We ran r²SCAN on CeNiBN (P4/nmm) and found that its cell volume per atom is 12 Å³ per atom.
When terbium iron garnet (Tb3Fe5O12) is calculated with r2SCAN+U, the cell volume per atom is 12 Å³ per atom. In the lab, it shows a volume of 12.02 Å³/atom (diffraction).
When BaMgPb (P4/nmm) is calculated with PBE, the cell volume per atom is 35 Å³ per atom.
We ran r2SCAN+rVV10 on ZrBr2 (P63/mmc) and found that its cell volume per atom is 25 Å³ per atom.
We ran rev-vdW-DF2 on Cl2O (I4_1/amd) and found that its cell volume per atom is 21 Å³ per atom.
When Se (R-3) is calculated with r2SCAN+rVV10, the cell volume per atom is 27 Å³ per atom. Measurements on Se (R-3) find a volume of 27.51 Å³/atom (diffraction).
We ran r2SCAN+U on spinel CoGa2O4 and found that its cell volume per atom is 10 Å³ per atom.
We ran r²SCAN on Mg2RhH6 (Fm-3m) and found that its cell volume per atom is 8 Å³ per atom.